orthorhombic Sc$_2$AlN$_3$ (Imm2) / DFT-PBEsol / effective mass of electrons: 0.91 m_e
wurtzite zinc oxide, ε_[0001] = +1.5%, uniaxial / DFT (LDA) / V/N: 11.3 Å3/atom [observed: unstrained ZnO (P63mc): volume = 11.90 Å³/atom (293 K, diffraction)]
clinosafflorite (cobalt diarsenide), [010], [001] shear strain component = +1.5% / MACE-MPA-0 (machine-learned potential) / energy relative to the unstrained structure: 1.256 meV per atom / shear stress: 1.708 GPa
rhombohedral AgNa$_7$O$_4$ (R$\bar{3}$m) / MACE-MPA-0 (machine-learned potential) / stiffness matrix element C11: 42.45 GPa / stiffness matrix element C12: 30.80 GPa / stiffness matrix element C13: 25.31 GPa / stiffness matrix element C33: 48.38 GPa / stiffness matrix element C44: -0.61 GPa
In3Ga3Al2N8 (P3m1) / GFN1-xTB (tight binding) / V/N: 14.4 Å3/atom
cubic strontium fluoride (Fm$\bar{3}$m) / PBE+D3(BJ) (remark: doubtful) / hole effective mass m$_h$* harmonically averaged over directions: 2.264 m_e
monoclinic ordered Ge$_{0.5}$Sn$_{0.5}$O$_2$ (C2) / optB88-vdW / effective mass of electrons: 0.68 m_e
rhombohedral HfTiCN (R3m) / DFT-r2SCAN (remark: doubtful: it includes the strain energy of another functional's geometry) / ΔE$_f$: -1.56 eV atom⁻¹
cubic Cs$_2$CdPbBr$_6$ (Fm$\bar{3}$m), (001) plane strained biaxially by +2%, remaining dimensions unchanged / LAK / theoretical band gap: 2.56 eV
tetragonal Hf$_4$NbN$_5$ (I4/mmm) / PET-MAD-S 1.6 (machine-learned potential) / VRH shear modulus G: 105.5 GPa / Hill-averaged Young's modulus: 274.8 GPa / stiffness matrix element C11: 396.4 GPa / stiffness matrix element C12: 213.9 GPa / stiffness matrix element C13: 97.69 GPa / stiffness matrix element C33: 473.7 GPa
orthorhombic Zr$_2$O$_3$S (Pmm2), (001) in-plane biaxial strain of -1% / PET-OMat-S (machine-learned potential) / V/N: 16.8 Å3/atom
trigonal ZrNbN$_2$ (P$\bar{3}$m1) / DFT-r2SCAN / ΔE$_f$: -1.57 eV atom⁻¹